Q: What does SevenNet-l3i5 (machine-learned potential) give for Np [P4/nmm] (+1.2% biaxial strain in the (001) plane)?
A: The average volume per atom is 18.5 Å³/atom.
Experiment gives unstrained Np (Pnma) a volume of 19.22 Å³/atom (diffraction).